formula & space group & case & functional & remark & result & measured \\
\hline
LaBiTiAlO6 & R3 & - & r2SCAN & - & magnetization M 0.10 Bohr magnetons per atom & - \\
CaY2S3O & Cm & - & HSE06 & - & effective mass of electrons 0.83 m₀ & - \\
B$_{3}$As$_{2}$Sb & Imm2 & +3% axial strain along [010] at fixed cross-section & TM & - & energy difference ΔE with respect to the unstrained lattice 11.46 meV per atom; uniaxial stress (+ tensile, − compressive) 8.066 GPa & - \\
WMo2S5Te & P3m1 & +0.5% biaxial strain in the (0001) plane & r²SCAN+D3(BJ) & - & strain component in the direction normal to (0001) -0.358 % & - \\
ScSbSe$_{3}$ & P2$_{1}$/m & - & HSE06+D3(BJ) & - & ΔH$_{f}$ -1.12 eV atom⁻¹ & - \\
HgZn$_{2}$CdTe$_{4}$ & Pm & - & r2SCAN & - & ΔH$_{f}$ -0.46 eV atom⁻¹ & - \\
InSnS$_{3}$ & P-31m & - & rVV10 & - & elastic stiffness c44 1.10 GPa; Voigt-Reuss-Hill Poisson ratio ν$_{VRH}$ 0.365 & - \\
NbB4 & Immm & on the lattice of CrB4 & r2SCAN & - & mean density of states in a window of roughly ±0.2 eV centred on E$_{F}$ 0.242 states/eV per atom & - \\
Ca$_{4}$H$_{6}$BrCl & C2/m & - & r²SCAN+D3(BJ) & - & orientationally averaged electronic relative permittivity ε$_{r}$,∞ 4.326; static refractive index n(0) averaged over directions 2.080 & - \\
Nb3W2Mo4 & P-3m1 & - & HSE06 & doubtful: it includes the strain energy of another functional's geometry & ΔH$_{f}$ -0.11 eV atom⁻¹ & - \\
FePb & P6/mmm & - & HSE06 & - & magnetization M 1.47 Bohr magnetons per atom & - \\
MgZnSe$_{2}$ & P-4m2 & (001) biaxial strain, ε = +1.5% & HSE06 & - & calculated VBM–CBM gap 2.80 eV & - \\
Cd3Ga3Te2SeI3 & P31m & - & PET-OMat-S+D3(BJ) (machine-learned potential) & - & bulk modulus K 22 GPa & - \\
Hg2Cd3S4Se & R3m & +2% biaxial strain in the (0001) plane & Stillinger-Weber (force field) & - & energy difference ΔE with respect to the unstrained lattice 7.537 meV per atom; mean in-plane stress σ$_{∥}$ (positive = tensile) 2.304 GPa & - \\
MgAl$_{2}$O$_{4}$ spinel & - & under uniaxial strain of +1% in the [110] direction & HSE06+BSE & - & 589 nm refractive index with excitonic contributions included 1.778 & unstrained MgAl2O4 (spinel, Fd-3m): refractive index = 1.72 (visible light) \\
zircon-type YVO$_{4}$ & - & pressure: 3 GPa & PBEsol & - & lowest zone-center optical phonon frequency (negative if imaginary) 63.02 cm^-1; directionally averaged lattice thermal conductivity κ$_{L}$ at room temperature 8.316 W/(m K); lattice thermal conductivity perpendicular to the c axis at room temperature 7.596 W/(m K); lattice thermal conductivity in the c direction at room temperature 9.755 W/(m K); lattice thermal conductivity (κ$_{xx}$ + κ$_{yy}$ + κ$_{zz}$)/3 at room temperature with one isotope per element 8.322 W/(m K) & YVO4 (I41/amd): thermal conductivity = 9.5 W/(m K) (single crystal, along c, undoped, approximate literature average); YVO4 (I41/amd) at ambient pressure: thermal conductivity = 8.9 W/(m K) (in the basal plane, 295 K, quasi-one-dimensional flash method) \\
Al$_{2}$GeS & I-42d & - & LDA & - & m$_{h}$* (harmonic average over directions) 0.534 m₀; G$_{VRH}$ 35.91 GPa; modulus of elasticity (Hill average) 91.71 GPa; elastic stiffness c11 96.93 GPa; elastic stiffness c12 56.79 GPa & - \\
Pb$_{2}$Sn$_{2}$SeTe$_{3}$ & R3m & (0001) biaxial strain, ε = -0.5% & HSE06 & without LO-TO splitting & top zone-centre optical mode 144 cm^-1 & - \\
InGaAsBi & I2$_{1}$2$_{1}$2$_{1}$ & - & WC & - & ΔH$_{f}$ -0.06 eV atom⁻¹ & - \\
MgCu2SiS4 & I-42m & - & optB88-vdW & - & effective mass of electrons 0.24 m₀ & - \\
AlB$_{2}$P$_{3}$ & P3m1 & - & HSE06 & without LO-TO splitting & top zone-centre optical mode 781 cm^-1 & - \\
Pb$_{2}$AlTaO$_{6}$ & Fm-3m & (001) biaxial strain, ε = -2% & HSE06 & - & calculated VBM–CBM gap 3.56 eV & - \\
CsNa4CuO2Se & P4/mmm & - & r2SCAN & without LO-TO splitting & top zone-centre optical mode 661 cm^-1 & - \\
Na2In4ICl5 & C2/m & - & r2SCAN & - & highest Gamma-point phonon wavenumber of the calculated cell 170.7 cm^-1 & - \\
ZrGe & Cmcm & (001) biaxial strain, ε = +1.5% & HSE06 & - & mean atomic volume 18.9 Å3/atom & - \\
Y$_{6}$In$_{2}$GaP$_{3}$ & C2/m & - & PBEsol & - & mean atomic volume 24.6 Å3/atom & - \\
Hf$_{2}$FeZn$_{3}$ & R-3m & - & PBEsol & - & bulk modulus K 132 GPa & - \\
Hg$_{2}$Mg$_{2}$Se$_{3}$Te & P-4m2 & - & PBEsol & doubtful: the gap is so narrow that the bands may be inverted & effective mass of electrons 0.04 m₀ & - \\
In$_{3}$Ga$_{4}$P$_{6}$As & R3m & - & MACE-MPA-0+D3(BJ) (machine-learned potential) & - & mean atomic volume 23.0 Å3/atom & - \\
Hf$_{4}$RhIn & P4/mmm & - & PBEsol & without LO-TO splitting & top zone-centre optical mode 168 cm^-1 & - \\
GeAs4STe6 & P-3m1 & - & PET-OMat-S (machine-learned potential) & doubtful: it includes the strain energy of another functional's geometry & ΔH$_{f}$ -0.02 eV atom⁻¹ & - \\
FePd$_{2}$Cu & P4/mmm & under uniaxial strain of -1.5% in the [001] direction & MACE-MPA-0 (machine-learned potential) & without LO-TO splitting & top zone-centre optical mode 233 cm^-1 & - \\